Simulation summary

TlCl (Fm-3m) / HSE06 / calculated band-gap energy: 3.16 eV; vs measured: TlCl (Pm-3m): band gap 3.2 eV (single crystal, luminescence excitation spectra)
Fe3Co5B2 (P4/mbm) / r2SCAN / calculated band-gap energy: 0.00 eV
chalcopyrite TlCuS2 / r2SCAN / calculated band-gap energy: 0.00 eV
Na2GaAlTe4 (I-42m) / HSE06 / calculated band-gap energy: 1.42 eV
CaZrTeO6 (P321) / r2SCAN / calculated band-gap energy: 3.97 eV
Mn5PtSn2 (P4/mmm) / PBE / calculated band-gap energy: 0.00 eV
Tl2PbBr6 (Fm-3m) / HSEsol / calculated band-gap energy: 0.93 eV
Cr3NiSb4 (Fmm2) / r2SCAN / calculated band-gap energy: 0.00 eV
PbSn2BrF5 (P4mm) / HSE06 / calculated band-gap energy: 3.18 eV
Li3CuSiO4 (Fmm2) / HSE06 / calculated band-gap energy: 3.74 eV
Ag2SrO2 (I4_1/amd) / r2SCAN / calculated band-gap energy: 1.79 eV
Na3Nb4O8 (P-6m2) / r2SCAN / calculated band-gap energy: 0.00 eV
TiSnO3 (R-3) / PBE / calculated band-gap energy: 1.78 eV; vs measured: band gap 1.82 eV (powder, diffuse reflectance)
AgUF6 (P4_2/m) / r2SCAN+U / calculated band-gap energy: 1.57 eV
Cu2Fe3O5 (C2/m) / r2SCAN+U / calculated band-gap energy: 0.00 eV
rock-salt AgCl (Fm-3m) / DD-RSH-CAM with spin-orbit coupling / calculated band-gap energy: 3.53 eV; vs measured: band gap 3.3 eV (face-centred cubic)
MnO (P4/nmm) / r2SCAN / calculated band-gap energy: 0.69 eV; vs measured: MnO (Fm-3m): band gap 4.1 eV (powder, O K-edge x-ray emission and absorption)
CsTlSnBr6 (F-43m) / DD-r2SCANH with spin-orbit coupling / calculated band-gap energy: 3.36 eV
Ti2V2O9 (I4/m) / r2SCAN / calculated band-gap energy: 2.51 eV
Na2MgF4 (Pbam) / r2SCAN / calculated band-gap energy: 7.45 eV
Cs3Fe2Br9 (P6_3/mmc) / r2SCAN+rVV10 / calculated band-gap energy: 1.24 eV
Pb2Mg(BO3)2 (R-3m) / DD-r2SCANH with spin-orbit coupling / calculated band-gap energy: 3.81 eV
Li2TcCl6 (C2/m) / r2SCAN / calculated band-gap energy: 2.10 eV
CaAl2Si2-type BaCd2As2 (P-3m1), start: r²SCAN / GW (G0W0 from r2SCAN) / calculated band-gap energy: 1.01 eV; vs measured: band gap 0.73 eV (powder, photoluminescence)